Q: What does HSE06+BSE give for α-quartz GeO2 (P3121) (+1.5% uniaxial strain along [1-100])?
A: The Eb (lowest direct exciton) is 0.768 eV and the refractive index at 589 nm including excitonic effects is 1.770.
In experiments on unstrained GeO2 (quartz, P3121), the refractive index is 1.735.

Task: estimate the evGW0@r2SCAN result for C8H10N2O6 (P1) (at 3 GPa).
Answer: computed direct gap Eg,dir 5.489 eV

Q: What does PBEsol give for trigonal Zn₅MgSe₆ (P3m1, #156)?
A: The formation energy from the elements is -0.75 eV atom⁻¹.

Q: What does rev-vdW-DF2 give for SnAs4Se7 (P-3m1) (+2.4% uniaxial strain along [11-20])?
A: The strain energy per atom is 3.117 meV atom⁻¹ and the uniaxial stress (+ tensile, − compressive) is 1.775 GPa.

Q: What does HSE06 give for Mg2Ge2P3As (Pm) (-1% uniaxial strain along [001])?
A: The volume is 22.8 Å3/atom.

Task: estimate the rev-vdW-DF2 result for monoclinic VHf₂Se₆ (C2/m, #12).
Answer: magnetic moment per atom 0.13 Bohr magnetons per atom

Task: estimate the r2SCAN+rVV10 result for trigonal W₃S₂Se₄ (P3m1, #156) ([112̄0] axis strained by +1.5%, remaining dimensions unchanged).
Answer: orientationally averaged effective hole mass (harmonic average) 0.850 m₀, strain energy per atom 2.863 meV atom⁻¹ and uniaxial stress (+ tensile, − compressive) 2.905 GPa

Q: What does PET-OMat-S (machine-learned potential) give for monoclinic Au₅Ru (C2/m, #12) (remark: without LO-TO splitting)?
A: The highest-frequency Γ mode without LO–TO splitting is 173 cm-1.

Q: What does HSE03 give for rhombohedral In₂Cu₂Pd (R3̄m, #166)?
A: The computed VBM–CBM gap is 0.00 eV.

Task: estimate the HSE06 result for tetragonal Bi₂SnZn (I4̄2d, #122).
Answer: computed VBM–CBM gap 0.00 eV

Q: What does BEEF-vdW give for Fe4Co3Pd (I4/mmm)?
A: The density of states N(E) averaged over approximately EF ± 0.2 eV is 0.747 states/eV per atom, the spin polarization ratio near the Fermi energy is -65.68 % and the max. atomic spin moment ms is 2.753 μ_B.

Q: What does HSE06 give for cubic Pb₆SiS₈ (F4̄3m, #216)?
A: The computed VBM–CBM gap is 2.82 eV.

Task: estimate the PBEsol result for In3BN4 (P-6m2).
Answer: formation energy from the elements 0.47 eV atom⁻¹

Task: estimate the PBEsol+SOC result for orthorhombic NdGeSi (Cmcm, #63).
Answer: magnetic moment per atom 1.07 Bohr magnetons per atom

Q: What does PET-MAD-S 1.6 (machine-learned potential) give for orthorhombic BiSc₂Se (Pmmn, #59) (remark: without LO-TO splitting)?
A: The highest-frequency Γ mode without LO–TO splitting is 240 cm-1.

Task: estimate the LDA+U result for monoclinic Mn₂Mg₂S₃Te (Cm, #8) (FM configuration).
Answer: max. atomic spin moment ms 4.291 μ_B

Q: What does r²SCAN give for trigonal Al₂GaN₂As (P3m1, #156)?
A: The formation energy from the elements is -0.78 eV atom⁻¹.

Q: What does r²SCAN give for tetragonal MnLa₂O₄ (I4/mmm, #139)?
A: The computed VBM–CBM gap is 0.00 eV.

Task: estimate the PBEsol result for trigonal Ni₃Pd₃Co₄ (P3m1, #156) (uniaxial [112̄0] strain of +1%).
Answer: mean transverse normal strain -0.303 %

Q: What does PBEsol give for trigonal ZrLaSbO₆ (P312, #149)?
A: The computed direct gap Eg,dir is 3.238 eV.

Task: estimate the BEEF-vdW result for CsMnRuO6 (P-31m) (remark: doubtful: it includes the strain energy of another functional's geometry).
Answer: formation energy from the elements -1.25 eV atom⁻¹

Task: estimate the SOGGA result for Ti3NbC2N2 (R-3m) (at 3 GPa).
Answer: density of states N(E) averaged over approximately EF ± 0.2 eV 0.352 states/eV per atom

Task: estimate the SevenNet-0 (machine-learned potential) result for tetragonal CdLi₂SiSe₄ (I4̄2m, #121).
Answer: volume 24.8 Å3/atom

Task: estimate the PBEsol result for RaMnTeO6 (P312).
Answer: a 5.129 Å, lattice constant c 5.934 Å, mass density 6.199 g/cm3, average nearest-neighbor distance 2.002 Å, d_min(Ra–first shell) 2.733 Å and maximum distance from Ra to its first-shell neighbors 2.733 Å

Q: What does r²SCAN give for orthorhombic Bi₃Sc₄Se (Cmmm, #65) (under 1.5 GPa)?
A: The volume is 25.0 Å3/atom.

Task: estimate the r²SCAN result for FeCo2Ga (Fm-3m) (at 1.5 GPa).
Answer: volume 11.3 Å3/atom
In the lab, FeCo2Ga (Fm-3m) at ambient pressure shows a volume of 11.80 Å³/atom (diffraction).

Q: What does HSE06 give for cubic Sc₆Mg₂O (Fm3̄m, #225) (-3.6% isotropic strain within the (001) plane)?
A: The density of states N(E) averaged over approximately EF ± 0.2 eV is 0.718 states/eV per atom, the strain energy per atom is 20.41 meV atom⁻¹ and the avg. in-plane stress (+ = tension) is -4.659 GPa.

Q: What does evGW0@r2SCAN give for rhombohedral AlIn₅YN₇ (R3m, #160) (+2% isotropic strain within the (0001) plane)?
A: The computed direct gap Eg,dir is 1.164 eV.

Task: estimate the N12 result for tetragonal Mg₂SnPb₂Se₅ (I4mm, #107).
Answer: computed direct gap Eg,dir 0.573 eV

Task: estimate the PBEsol result for hexagonal Al₆Ga₂Co (P6̄2m, #189).
Answer: formation energy from the elements -0.18 eV atom⁻¹

Q: What does LDA give for trigonal ZrHfS₂Se₂ (P3m1, #156)?
A: The computed VBM–CBM gap is 0.45 eV.

Q: What does HSE06+D3 give for monoclinic Ge₃As₂Sb (C2/m, #12) (+3% isotropic strain within the (001) plane)?
A: The computed VBM–CBM gap is 0.76 eV.